Calculated properties

| Compound | Space group | System | Theory | Remark | Result | lab value |
|---|---|---|---|---|---|---|
| NbAs2 | C2/m | Fe substituting for As (8-fold site), 1 in 24 | MACE-MPA-0 (machine-learned potential) | - | substitution energy 2.44 eV | - |
| K2AlF6 | P-3m1 | - | DFT-r2SCAN | doubtful: a missing or small moment may come from starting with too little spin, or none | calculated VBM–CBM gap 0.00 eV | - |
| ScAgP2Se6 | P-31c | nanosheet, N = 4 layers | DFT (LDA) | doubtful: the cell may not be fully relaxed | conduction band minimum below the vacuum level 4.19 eV | - |
| PbGe2Br6 | C2/m | nanosheet, N = 3 layers | mBEEF | - | calculated VBM–CBM gap 2.79 eV | - |
| HfVO4 | P2_1/c | (001) facet, 14.6 Å slab | DFT-HSE06 | doubtful: it includes the strain energy of another functional's geometry | surface energy γ 1.02 J m⁻² | - |
| FeCo5 | P4/mmm | (110) facet, 10.4 Å slab | HSE12 | - | highest spin magnetic moment among all atomic sites 3.360 Bohr magnetons | - |
| VCr | - | slab cut parallel to the (010) plane, ~10 Å thick ({110} of the parent cubic lattice), outermost Cr replaced by Fe | DFT-r2SCAN | - | electronic density of states near the Fermi level (within about 0.2 eV) 0.795 states/eV per atom | - |
| YRu2Ga2C | P4/mmm | Fe substituting for Ru, 1 in 8 | DFT-HSE06 | - | electronic density of states near the Fermi level (within about 0.4 eV) 0.313 states/eV per atom | - |
| Ta2V2CN3 | P3m1 | point defect H_i (q = 0), 32-atom host supercell, chemical potentials taken from the elemental phases | DFT-PBEsol | - | E_form -0.41 eV | - |
| Ti2NbPd | P4/mmm | (110) surface, 11.2 Å film | PET-OMat-S (machine-learned potential) | - | surface energy γ 1.75 J m⁻² | - |
| CdI2-type hafnium(IV) selenide | - | point defect Re_Hf, 1 in every 18 substituted | rVV10 | - | net spin magnetisation per cell 3 Bohr magnetons; highest spin magnetic moment among all atomic sites 1.864 Bohr magnetons | - |
| GaAl3PSb3 | Amm2 | point defect Si_P, 1 in every 4 substituted | DFT-r2SCAN | - | a 4.215 Å; length of lattice vector b 8.503 Å; unit cell dimension c 12.05 Å; average of the 4 shortest interatomic distances from the doping site 2.469 Å; change in cell volume per atom 0.526 % | - |
| CoMnS3 | P2_1/m | - | DFT-r2SCAN | doubtful | cell volume per atom 16.3 Å³ per atom | - |
| Gd3Ni3Al2Ga | Amm2 | - | WC | - | net magnetic moment μ 2.37 μB per atom | - |
| RhNiCu2 | C2/m | - | DFT-HSE06 | doubtful: it includes the strain energy of another functional's geometry | formation enthalpy 0.10 eV/atom | - |
| Pt8In | I4/mmm | (100) facet, 16.8 Å slab | DFT-r2SCAN | - | work function φ 5.15 eV | - |
| Sc3GaCN | P-3m1 | point defect Cd_Ga, 1 in every 6 substituted | SevenNet-l3i5 (machine-learned potential) | - | substitution energy 0.20 eV | - |
| FrRuF6 | R-3m | - | HISS | - | highest spin magnetic moment among all atomic sites 1.982 Bohr magnetons | - |
| Mg4Au3As | R-3m | (10-10) facet, 6.7 Å slab | DFT-r2SCAN | doubtful | electronic density of states near the Fermi level (within about 0.2 eV) 0.259 states/eV per atom | - |
| LaPdMnGe2 | I-4m2 | (100) surface, 4.2 Å film | HISS | doubtful: it includes the strain energy of another functional's geometry | surface energy γ 1.42 J m⁻² | - |
| Cs2NiBrCl5 | I4mm | point defect I_Cl (site 1 of 2), dopant: I, 20% | EV93 | doubtful | R(589 nm) 12.75 %; real refractive index (589 nm) 1.554; extinction coefficient k at 589 nm 0.775 | - |
| YFePdSi2 | I-4m2 | point defect V_Pd (q = 0), 25-atom host supercell, chemical potentials taken from the elemental phases | DFT-HSE06 | doubtful: it includes the strain energy of another functional's geometry | E_form 2.64 eV | - |
| Nb3In | P4/mmm | (110) facet, 7.2 Å slab | HSE12s | - | calculated VBM–CBM gap 0.00 eV | bulk Nb3In (Pm-3n): band gap = 0 eV (a metal, no gap) |
| magnesium carbodiimide | P6_3/mmc | - | N12 | - | calculated widest DOS gap near the Fermi level E_F 3.883 eV; calculated occupied-unoccupied gap 3.883 eV | - |
| YAuGa6 | P4/mmm | point defect V_Au (q = 0), 32-atom host supercell, chemical potentials taken from the elemental phases | r2SCAN+SOC | - | E_form 0.88 eV | - |
| Sc2Fe3Al | P6_3/mmc | point defect Zr_Sc, 1 in every 12 substituted | DFT-PBEsol | - | electronic density of states near the Fermi level (within about 0.4 eV) 0.898 states/eV per atom; degree of spin polarisation around E_F -10.69 %; net spin magnetisation per cell 19.34 Bohr magnetons; highest spin magnetic moment among all atomic sites 1.418 Bohr magnetons | - |
| TaPt | Pmma | - | DFT-r2SCAN | - | electronic density of states near the Fermi level (within about 0.2 eV) 0.754 states/eV per atom; ⟨v_F⟩ 4.186 10⁵ m/s | - |
| TiMo3C2N2 | P3m1 | point defect Ti_Mo (q = 0) (site 1 of 3), cell size N_atoms = 32 | DFT-HSE06 | - | electronic density of states near the Fermi level (within about 0.4 eV) 0.233 states/eV per atom; degree of spin polarisation around E_F -9.80 %; net spin magnetisation per cell 4.548 Bohr magnetons; highest spin magnetic moment among all atomic sites 0.550 Bohr magnetons | - |
| MgYAl4 | - | slab cut parallel to the (100) plane, t_film ≈ 9 Å, surface ∥ parent {11-20}_hex, Zn replacing the outermost Mg | DFT-PBEsol | - | work function φ 4.08 eV | - |
| Pt4Cu2Al9 | P3m1 | point defect V_Pt (q = 0) (site 3 of 4), cell size N_atoms = 45 | DFT-r2SCAN | - | electronic density of states near the Fermi level (within about 0.4 eV) 0.203 states/eV per atom | - |
| BaSrLi2Bi2Te6 | Pm | - | WC | doubtful: it includes the strain energy of another functional's geometry | formation enthalpy -0.94 eV/atom | - |
| RbK3Na2As2 | P3m1 | (11-20) facet, 8.0 Å slab | DFT-HSE06 | - | average nearest-neighbor distance 3.157 Å; film thickness measured between the outermost atomic centers 7.801 Å; min. internuclear distance 2.864 Å | - |